Yb2InGe2 (P4/mbm): theory against experiment

### Lattice constant c
| source | value | notes |
|---|---|---|
| r2SCAN | 4.29 Å | calculated |
| measured | 4.303 Å | single crystal, 120 K, single-crystal X-ray diffraction |

### Lattice constant a
| source | value | notes |
|---|---|---|
| r2SCAN | 7.261 Å | calculated |
| measured | 7.199 Å | 120 K, diffraction |

### Volume
| source | value | notes |
|---|---|---|
| r2SCAN+rVV10 | 22.23 Å³/atom | calculated |
| r2SCAN | 22.64 Å³/atom | calculated |
| measured | 22.30 Å³/atom | 120 K, diffraction |